Calculated properties

We ran PBEsol on SbTe in #194 (started as wurtzite) and found that its formation energy is 0.23 eV per atom.
When GdNi2B2 in C2/c is calculated with PBE+U, the formation energy is -0.52 eV per atom.
We ran PBEsol on Ti2CaEuO6 in P4/mmm and found that its formation energy is -3.26 eV per atom.
We ran PBEsol on HfSiO4 in I-4m2 and found that its formation energy is -2.94 eV per atom. As measured, HfSiO4 (I41/amd) has a formation enthalpy of -2050 kJ/mol (powder, 298 K, drop solution calorimetry).
We ran PBE on NbHfSr2O6 in P4/mmm (remark: doubtful: it includes the strain energy of another functional's geometry) and found that its formation energy is -3.10 eV per atom.
We ran rSCAN on BeSeO4 in I-4 (remark: doubtful: it includes the strain energy of another functional's geometry) and found that its formation energy is -1.41 eV per atom. In experiments on BeSeO4 (phase not stated), the formation enthalpy is -892.4 kJ/mol (298 K).
We ran PBE on Rh<sub>2</sub>CuAl<sub>2</sub> in #156 (remark: doubtful: it includes the strain energy of another functional's geometry) and found that its formation energy is -0.49 eV per atom.
We ran vdW-DF-cx on Fe<sub>3</sub>Co<sub>3</sub>Pt<sub>2</sub> in #47 (remark: doubtful: it includes the strain energy of another functional's geometry) and found that its formation energy is -0.08 eV per atom.
We ran LDA on Y<sub>5</sub>N<sub>3</sub>P<sub>2</sub> in #166 and found that its formation energy is -1.80 eV per atom.
When MnFeO<sub>3</sub> in #161 is calculated with r²SCAN (remark: doubtful: it includes the strain energy of another functional's geometry), the formation energy is -1.79 eV per atom.
We ran rev-vdW-DF2 on MoPtSe<sub>4</sub> in #187 and found that its formation energy is -0.27 eV per atom.
We ran MS2 on Li<sub>3</sub>Cl<sub>2</sub>Br in #187 and found that its formation energy is -1.80 eV per atom.
When NbW2ReS8 in Pmm2 is calculated with rev-vdW-DF2, the formation energy is -0.91 eV per atom.
When Zn<sub>2</sub>SiGeAs<sub>4</sub> in #7 is calculated with MACE-MPA-0 (machine-learned potential), the formation energy is -0.18 eV per atom.
When GaAl2BN4 in P3m1 is calculated with PBEsol, the formation energy is -1.00 eV per atom.
When AgCu<sub>2</sub>Ga in #216 is calculated with PET-OMat-S (machine-learned potential), the formation energy is 0.03 eV per atom.
We ran r²SCAN+D3(BJ) on Cs4TiGeCl12 in R-3m and found that its formation energy is -1.97 eV per atom.
We ran PBEsol on CoPtNi<sub>6</sub> in #123 and found that its formation energy is -0.02 eV per atom.
We ran PET-OMat-S (machine-learned potential) on PtNi<sub>2</sub>IrGe<sub>2</sub>Si<sub>2</sub> in #6 and found that its formation energy is -0.42 eV per atom.
When GeSi<sub>3</sub>C<sub>3</sub>Sn in #5 is calculated with optB88-vdW (remark: doubtful: it includes the strain energy of another functional's geometry), the formation energy is 0.28 eV per atom.
We ran LAK on VPtS4 in P2/m (remark: doubtful: it includes the strain energy of another functional's geometry) and found that its formation energy is -0.63 eV per atom.
When In5Ga3Se8 in P3m1 is calculated with rev-vdW-DF2, the formation energy is -0.49 eV per atom.
When Ga<sub>4</sub>Br<sub>7</sub> in #166 is calculated with SCAN (remark: doubtful: it includes the strain energy of another functional's geometry), the formation energy is -0.84 eV per atom.
We ran LDA on MnFePtCo in #99 (remark: doubtful: it includes the strain energy of another functional's geometry) and found that its formation energy is 0.09 eV per atom.
We ran PBE on Al<sub>2</sub>SbAs in #115 and found that its formation energy is -0.29 eV per atom.
We ran PET-MAD-S 1.6 (machine-learned potential) on Mg3Hg in P63/mmc and found that its formation energy is -0.15 eV per atom. When Mg3Hg (phase not stated) is measured, the formation enthalpy is -84.5 kJ/mol (298 K, Knudsen effusion mass spectrometry).
We ran PET-OMat-S (machine-learned potential) on Al4C2Ge in R3m and found that its formation energy is 0.11 eV per atom.
When SbGaSeTe<sub>2</sub> in #160 is calculated with LDA (remark: doubtful: it includes the strain energy of another functional's geometry), the formation energy is -0.20 eV per atom.
When LiCuH2 in P4/mmm is calculated with WC (remark: doubtful: it includes the strain energy of another functional's geometry), the formation energy is -0.14 eV per atom.
When CdSb<sub>4</sub>Te<sub>7</sub> in #164 is calculated with PBE+rVV10L (remark: doubtful: it includes the strain energy of another functional's geometry), the formation energy is -0.15 eV per atom.
We ran PW91 on W<sub>2</sub>PtGe<sub>5</sub> in #123 (remark: doubtful: it includes the strain energy of another functional's geometry) and found that its formation energy is 0.49 eV per atom.
When HfSn<sub>3</sub>Se<sub>8</sub> in #1 is calculated with MACE-MPA-0 (machine-learned potential), the formation energy is -0.44 eV per atom.